orthorhombic CaMn2Ta2O9 [Cmc21]; DFT (r2SCAN); maximum spin magnetic moment on a single atom 3.790 μ_B
hexagonal CsTiCl3 [P63/mmc]; PW91 (remark: doubtful); maximum spin magnetic moment on a single atom 0.807 μ_B
orthorhombic NiHf2O5 [Cmcm]; DFT (r2SCAN); maximum spin magnetic moment on a single atom 1.700 μ_B
V2PBr [Amm2], at 10 GPa; hybrid DFT (HSE06); maximum spin magnetic moment on a single atom 2.015 μ_B
H12CuSnN2O6 [P-1]; PBEsol+D3; maximum spin magnetic moment on a single atom 0.596 μ_B
triclinic Li2NiW2O8 [P-1], ε_biax = -0.5% in the (010) plane; DFT-PBE; maximum spin magnetic moment on a single atom 1.633 μ_B; vs experimental value: Li2NiW2O8 (P-1): ordered moment = 1.8 μB (for Ni, at 1.5 K, by neutron diffraction, on a powder)
orthorhombic Ti2FeAlO6 [Pmm2]; r²SCAN+rVV10 (remark: doubtful); maximum spin magnetic moment on a single atom 3.804 μ_B
rhombohedral PbFe2ZrO6 [R3]; DFT-PBE; maximum spin magnetic moment on a single atom 3.740 μ_B
monoclinic Tl2FeF5 [C2/c]; DFT (r2SCAN); maximum spin magnetic moment on a single atom 4.260 μ_B
trigonal Ge2VAsS5 [P3m1]; DFT (LDA); maximum spin magnetic moment on a single atom 1.868 μ_B
triclinic CuWO4 [P-1], uniaxially strained by -0.5% along [010]; DFT-PBE; maximum spin magnetic moment on a single atom 0.610 μ_B; strain-induced change in total energy 0.154 meV per atom; uniaxial stress (tension positive) -0.706 GPa; vs experimental value: unstrained CuWO4 (triclinic cuproscheelite, P-1): ordered moment = 0.67 μB (for Cu)
tetragonal Sc2Fe2Sn [P4/mbm]; DFT-PBE; maximum spin magnetic moment on a single atom 2.110 μ_B
hexagonal LuFeO3 [P63cm], uniaxially strained by -1.6% along [0001]; DFT-PBE; maximum spin magnetic moment on a single atom 3.453 μ_B; strain-induced change in total energy 1.398 meV per atom; uniaxial stress (tension positive) -2.632 GPa; vs experimental value: unstrained LuFeO3 (P63cm): ordered moment = 2.84 μB (for Fe, 6 K, neutron diffraction)
rhombohedral FeLa2BiO6 [R-3], uniaxially strained by +0.8% along [1-100]; DFT (r2SCAN); maximum spin magnetic moment on a single atom 4.089 μ_B; strain-induced change in total energy 0.381 meV per atom; uniaxial stress (tension positive) 1.140 GPa
SrFe2TiO6 [R3]; DFT-PBEsol; maximum spin magnetic moment on a single atom 3.586 μ_B
rhombohedral ScBi2FeO6 [R3]; hybrid DFT (HSE06) (remark: not the ground state); maximum spin magnetic moment on a single atom 3.983 μ_B
rhombohedral Fe2InO4 [R-3m], AFM, alternating (10-10) planes; DFT-PBE; maximum spin magnetic moment on a single atom 3.626 μ_B
BaCuB2O5 [C2]; PBE+D3; maximum spin magnetic moment on a single atom 0.687 μ_B
cubic CoCuCr4O8 [F-43m]; RPBE (remark: not the ground state); maximum spin magnetic moment on a single atom 2.766 μ_B
rhombohedral TiFeCl6 [R3]; PBE0; maximum spin magnetic moment on a single atom 3.602 μ_B
monoclinic HfVSe4 [P2/m], ε_biax = -0.75% in the (100) plane; PBE+D3(BJ); maximum spin magnetic moment on a single atom 1.211 μ_B; strain-induced change in total energy 1.065 meV per atom; direction-averaged in-plane stress σip (positive for tension) -0.978 GPa
Mn2SSe [C2/m], +1.6% uniaxial strain along [001]; hybrid DFT (HSE06); maximum spin magnetic moment on a single atom 4.393 μ_B
trigonal CuNiGaF6 [P321]; PBE+U; maximum spin magnetic moment on a single atom 1.830 μ_B
tetragonal CoZnRhO4 [P4122]; DFT (r2SCAN); maximum spin magnetic moment on a single atom 2.770 μ_B
B2 MnZn [Pm-3m]; vdW-DF-cx; maximum spin magnetic moment on a single atom 3.304 μ_B; vs experimental value: Mn0.50Zn0.50 (alloy, β1, CsCl type, Pm-3m): ordered moment = 3.4 μB (for Mn, canted, total Mn moment, neutron diffraction)
TiVS4, nanosheet; DFT-PBEsol (remark: doubtful); maximum spin magnetic moment on a single atom 0.168 μ_B
monoclinic CrF2 [P21/c], uniaxially strained by +0.75% along [100]; DFT-PBE; maximum spin magnetic moment on a single atom 4.060 μ_B; vs experimental value: unstrained CrF2 (distorted rutile, P21/c): ordered moment = 4 μB (for Cr)
cubic Pb2FeNbO6 [Fm-3m], AFM, alternating (111) planes; hybrid DFT (HSE06); maximum spin magnetic moment on a single atom 4.221 μ_B; vs experimental value: PbFe0.5Nb0.5O3 (alloy, rhombohedral perovskite, R3): ordered moment = 0.8 μB (polycrystal, for Fe, 77 K, neutron diffraction)
tetragonal ZrCr4Si2 [P42/mnm]; DFT-PBE; maximum spin magnetic moment on a single atom 0.000 μ_B
monoclinic Co4CrSiO8 [C2]; DFT (r2SCAN); maximum spin magnetic moment on a single atom 2.680 μ_B
rhombohedral Ni3TeO6 [R3]; PBE+U; maximum spin magnetic moment on a single atom 1.792 μ_B; vs experimental value: ordered moment = 1.93 μB (for Ni, taken as equal on the three Ni sites, at 1.5 K, by neutron diffraction, on a powder)
Mg2VMn2O8 [Pmn21]; PBE+U; maximum spin magnetic moment on a single atom 3.140 μ_B